First-principles data

PBEsol+DMFT predicts that Hf3V2CN4 (P3m1) has a calculated E_gap of 0.00 eV.
LDA predicts that B5N4As (Imm2) has a calculated E_gap of 0.00 eV.
HISS predicts that Sc3CoIn2 (P4/mmm) has a calculated E_gap of 0.00 eV.
In experiments on LuVO4 (I41/amd), the optical gap is 3.76 eV (at an unstated temperature, by optical absorption, on a single crystal). HSE06 gives scheelite LuVO4 a calculated E_gap of 4.18 eV.